formula	symmetry	system	theory	remark	result	lab value
CuBiW<sub>2</sub>O<sub>8</sub>	P1, #1	at a pressure of 5 GPa	r2SCAN meta-GGA	-	computed minimum vertical band gap 1.109 eV	CuBiW2O8 (P1) at ambient pressure: smallest direct gap 1.95 eV (powder, optical absorption)
Ga<sub>2</sub>SiGeO<sub>6</sub>	P31m, #157	at a pressure of 12 GPa	HSE06 hybrid DFT	-	computed minimum vertical band gap 5.554 eV; orientationally averaged effective hole mass (harmonic average) 0.892 m_0	-
CsHg<sub>2</sub>AlTe<sub>4</sub>	I222, #23	-	DD-r2SCANH	-	computed minimum vertical band gap 2.413 eV	-
C<sub>13</sub>H<sub>16</sub>Ru	P-1, #2	-	optB88-vdW	-	computed minimum vertical band gap 3.095 eV	-
CaBiSe2Br	C2/m	-0.75% biaxial strain in the (001) plane	AM05	-	computed minimum vertical band gap 1.842 eV	-
NaCuCdS2	P3m1	at 4.5 GPa	DSH	-	computed minimum vertical band gap 2.159 eV	-
CBrN	I4mm	at 4 GPa	optB86b-vdW	-	computed minimum vertical band gap 3.684 eV	-
Ni<sub>2</sub>Se<sub>3</sub>	Cmcm, #63	using the Pd<sub>2</sub>Se<sub>3</sub> cell parameters	HSE06 hybrid DFT	-	computed minimum vertical band gap 1.521 eV; median optical transition energy E<sub>med</sub> 3.495 eV	-
Ca<sub>2</sub>LuSbO<sub>6</sub>	C2/m, #12	-	mBJ	-	computed minimum vertical band gap 5.360 eV	-
C<sub>7</sub>H<sub>6</sub>ClNO<sub>4</sub>S	P-1, #2	uniaxially strained by -1% along [001]	HSE06+D3(BJ)	doubtful: the cell may not be fully relaxed	computed minimum vertical band gap 3.657 eV	-
In2Ga2P3As	Pm	+1.5% biaxial strain in the (001) plane	HSE06@PBE	-	computed minimum vertical band gap 0.838 eV	-
CdPb4S3Se2	I4/mmm	-	LAK	-	computed minimum vertical band gap 1.607 eV	-
zinc sulphide (ZnS)	P3m1, #156	-	HSE06 hybrid DFT	-	computed minimum vertical band gap 3.280 eV	ZnS (sphalerite, F-43m): band gap 3.6 eV (at Γ)
Ge<sub>2</sub>Si<sub>3</sub>	Imma, #74	biaxially strained by +1% in the (010) plane	HSE06 hybrid DFT	-	computed minimum vertical band gap 1.008 eV	-
scandium oxyiodide (ScOI)	C2/m, #12	biaxially strained by -1% in the (100) plane	rVV10	-	computed minimum vertical band gap 2.016 eV	-
AgZnGaSe3	Cm	+1.5% uniaxial strain along [010]	HSEsol	-	computed minimum vertical band gap 0.986 eV	-
Mg3Zn3S2Se4	P3m1	at 4 GPa	rMGGAC	-	computed minimum vertical band gap 3.409 eV	-
SO2	Aea2	at 1 GPa	HSE06+D3	-	computed minimum vertical band gap 5.077 eV; orientationally averaged effective hole mass (harmonic average) 1.760 m_0	-
CsInZnSe<sub>2</sub>	Cmme, #67	-	HSEsol+SOC	-	computed minimum vertical band gap 0.537 eV	-
BaSrYVO6	I-4	-	DD-PBE0	-	computed minimum vertical band gap 3.028 eV	-
neon (Ne)	P6<sub>3</sub>/mmc, #194	at a pressure of 1.5 GPa	rSCAN	-	computed minimum vertical band gap 13.41 eV	Ne (solid, Fm-3m) at ambient pressure: band gap 21.58 eV
HfTeSe<sub>4</sub>	C2/m, #12	-	GW (G₀W₀@HSE06)	-	computed minimum vertical band gap 1.147 eV	-
Zr<sub>3</sub>Pt<sub>2</sub>Se<sub>10</sub>	C2/m, #12	-	TASK	-	computed minimum vertical band gap 1.113 eV	-
BaSr3O8	Pmm2	+1.12% shear strain between [001] and [100]	DFT-LDA	-	computed minimum vertical band gap 2.587 eV	-
Rb<sub>2</sub>PbBr<sub>4</sub>	C2/m, #12	using the Rb<sub>2</sub>PbI<sub>4</sub> cell parameters	HSE06 hybrid DFT	-	computed minimum vertical band gap 3.605 eV	-
Sc2Te3	Fddd	-	HSE06 hybrid DFT	-	computed minimum vertical band gap 0.682 eV	-
Ag4SiGeS6	P1	-	evGW0@r2SCAN	-	computed minimum vertical band gap 2.089 eV	-
C<sub>6</sub>H<sub>8</sub>N<sub>2</sub>O<sub>2</sub>	P2<sub>1</sub>/c, #14	at a pressure of 6 GPa	DD-PBE0	-	computed minimum vertical band gap 3.983 eV	-
NbIrPb	F-43m, #216	-	M06	-	computed minimum vertical band gap 2.365 eV	-
SiSn	P-3m1	-2% uniaxial strain along [11-20]	HSE06 hybrid DFT	doubtful	computed minimum vertical band gap 0.885 eV	-
LaInOSe<sub>2</sub>	P4/nmm, #129	-	WC	-	computed minimum vertical band gap 0.909 eV	-
barium zirconate (BaZrO<sub>3</sub>)	I4/mcm, #140	strained +6.75% in shear between [110] and [001]	optB86b-vdW	-	computed minimum vertical band gap 2.973 eV	unstrained BaZrO3 (cubic perovskite, Pm-3m): smallest direct gap 5.3 eV (Γ-Γ)